formula	space group	system	observed	method	remark	result
iron aluminum silicide (Fe5Al2Si)	I4/mmm	(101)-oriented surface	-	DFT (r2SCAN)	perhaps lowered by a distortion	surface energy σ 1.93 J m⁻²
SrCaF4	Cmc21	(110) surface	-	r2SCAN+rVV10	-	surface energy σ 0.65 J m⁻²
SnSe	R3m	-	-	r2SCAN+rVV10	-	magnetic moment per atom 0.00 μB/atom
Pd6SnBi2	Pnma	-	-	r2SCAN+rVV10	with spin-orbit coupling	E_compound − E_competing phases 75 meV atom⁻¹
ordered CdTe0.75Se0.25	I-42m	-	-	G₀W₀@r2SCAN (with r2SCAN's spin-orbit coupling added)	-	calculated direct bandgap Eg,dir (G0W0 with SOC) 1.46 eV; calculated energy difference between the lowest direct and fundamental quasiparticle gaps (G₀W₀ including spin–orbit coupling) 0.00 eV
Nb-Ni compound Nb3Ni	Pm-3n	-	-	DFT (r2SCAN)	-	volume per atom 16.3 Å³/atom
ordered Mg0.25Cd0.25Zn0.5Te	I-42m	-	-	DFT (r2SCAN)	-	formation energy per atom -0.68 eV/atom
BiGeTe3	P-31m	-	-	derived from AMSET without the carriers' screening of phonons (r2SCAN's bands fitted to HSE06's, with spin-orbit coupling), and from the phonons' Boltzmann equation (r2SCAN+rVV10)	-	maximum n-type thermoelectric figure of merit at 600 K (κL scaled from 300 K) 0.206
lanthanum iridium iodide (La4Ir2I3)	R-3m	-	-	vdW-DF3-opt2	-	calculated bandgap 0.00 eV
Zn2TiON2	P2_1	-	-	DFT (r2SCAN)	-	formation energy per atom -1.27 eV/atom
Ti-Nb compound Ti2Nb5	C2/m	-	-	DFT (r2SCAN)	-	bulk modulus B 153 GPa
1T-ZrTe2	P-3m1	-	formation enthalpy -294.1 kJ/mol (powder, 298.15 K, fluorine combustion calorimetry)	r2SCAN+D4	-	formation energy per atom -1.06 eV/atom
potassium aluminum fluoride (K2AlF5)	P4/mmm	-	-	DFT (r2SCAN)	-	formation energy per atom -3.52 eV/atom
strontium nickel molybdenum oxide (Sr2NiMoO6)	I4/m	temperature: 300	-	hybrid DFT (HSE06)	without scattering by spins	lattice thermal conductivity along the most conductive direction at 300 K from the Boltzmann transport equation with HSE06 2.54 W/(m·K); HSE06-BTE average κ_lat at 300 K with no isotope scattering 2.37 W/(m·K); lattice thermal conductivity along the a axis at 300 K from the Boltzmann transport equation with HSE06 2.27 W/(m·K); lattice thermal conductivity along the b axis at 300 K from the Boltzmann transport equation with HSE06 2.27 W/(m·K); HSE06 lattice thermal conductivity κ_lat in the c direction at 300 K from the phonon Boltzmann equation 2.54 W/(m·K)
ZrCo4Al	F-43m	-	-	DFT (r2SCAN)	-	density ρ 7.52 g/cm^3; E_compound − E_competing phases 79 meV atom⁻¹; cohesion energy 4.96 eV/atom; DOS at EF 1.18 per eV per atom
Y2SbSe	Pmmn	-	-	DFT (r2SCAN)	-	mean interband contribution to Im ε between 800 and 2500 nm 2.8; volume-normalized absorption cross-section of a small spherical particle in water, averaged over λ = 700–1350 nm 19.4 μm² per μm³; volume-normalized absorption cross-section of a small spherical particle in water, averaged over λ = 400–700 nm 11.7 μm² per μm³
Sr2NbO4	I4/mmm	-	-	DFT (PBEsol)	the magnetic order is undecided	magnetic moment per atom 0.00 μB/atom
platinum telluride (PtTe5)	P2/m	-	-	r2SCAN+rVV10	-	volume per atom 29.1 Å³/atom
magnesium beryllium nitride (MgBe2N2)	P-3m1	-	volume 7.70 Å³/atom (diffraction)	r2SCAN+rVV10	-	volume per atom 7.5 Å³/atom
LiCrGe2O6	C2/c	-	LiCrGe2O6 (P21/c): volume 10.79 Å³/atom (295 K, diffraction)	r2SCAN+U	-	volume per atom 11.2 Å³/atom
mercury phosphide (HgP)	Pa-3	-	-	DFT (r2SCAN)	-	bulk modulus B 62 GPa
Tm2O2(CN2)	P-3m1	-	-	DFT (r2SCAN)	-	bulk modulus B 143 GPa
VSbO5	Cc	(010)-oriented surface	-	DFT (r2SCAN)	-	surface energy σ 0.66 J m⁻²
yttrium indium sulfide (Y2InS)	P6_3/mmc	-	-	DFT (r2SCAN)	-	volume per atom 25.2 Å³/atom
iron aluminum germanide (Fe3Al2Ge)	P-3m1	-	-	DFT (r2SCAN)	-	volume per atom 12.2 Å³/atom
La4Zn2O	I4/mmm	-	-	r2SCAN+rVV10	-	formation energy per atom -1.05 eV/atom
CuHg2BSe4	I-4	-	-	Boltzmann equation in r2SCAN	without scattering by electrons	max-to-min anisotropy ratio of the phonon thermal conductivity at 300 K from r²SCAN BTE calculations 1.18; r2SCAN BTE phonon thermal conductivity κph in the direction of poorest heat conduction at 300 K 0.62 W/(m·K); avg. lattice thermal conductivity (LTC) at 300 K with the r2SCAN meta-GGA 0.69 W/(m·K)
calcium gadolinium selenide (Ca4GdSe5)	I4/m	temperature: 300	-	DFT (r2SCAN)	-	4ph scattering rate Γ_4ph normalised by the total rate for heat-carrying modes at 300 K (BTE with r2SCAN force constants) 8.8 %; mean free path above which phonons carry half of the heat at 300 K (Boltzmann transport, r²SCAN) 67.6 nm
Fe-Ga compound Fe13Ga3	Amm2	-	-	DFT (r2SCAN)	-	density ρ 8.02 g/cm^3; E_compound − E_competing phases 15 meV atom⁻¹; cohesion energy 4.41 eV/atom; DOS at EF 0.57 per eV per atom
CuV2Te4	C2/m	-	-	DFT (r2SCAN)	-	volume per atom 23.6 Å³/atom
Ga5As3S3	Pmm2	-	-	DFT (r2SCAN)	-	electronic part of the relative permittivity at the r²SCAN level 7.90
indium selenide (In3Se4)	R-3m	-	-	DFT (r2SCAN)	-	volume per atom 26.1 Å³/atom